DFT results

| Formula | Symmetry | Method | Volume [Å³/atom] | observed |
|---|---|---|---|---|
| MgZnSeS | P3m1 | r²SCAN+rVV10 | 22.6 | - |
| PtS6Cl2 | P21/c | vdW-DF3-opt2 | 26.2 | - |
| As3Ni4Te2 | R3m, No. 160 | r2SCAN | 17.7 | - |
| Cd2GeO4 | Fddd, No. 70 | r2SCAN | 13.3 | Cd2GeO4 (Pnma): volume 13.54 Å³/atom (diffraction) |
| BiCl6Cs2K | P21/c, No. 14 | r²SCAN+rVV10 | 34.6 | - |
| BiIrSc | I4mm, No. 107 | r²SCAN+rVV10 | 22.0 | - |
| PtSbSn | P213, No. 198 | PBEsol | 22.8 | - |
| AlZr3 | Pm-3m, No. 221 | r²SCAN+rVV10 | 20.8 | volume 21.18 Å³/atom (diffraction) |
| F6IrRb3 | P21/c, No. 14 | r2SCAN | 19.0 | - |
| kyanite-type Al2GeO5 | P-1, No. 2 | r2SCAN | 9.7 | - |
| Cs2Cu9Te2Se5 | I4mm | PBE | 22.0 | - |
| ZnBeTe2 | Pmn21 | r²SCAN+rVV10 | 25.1 | - |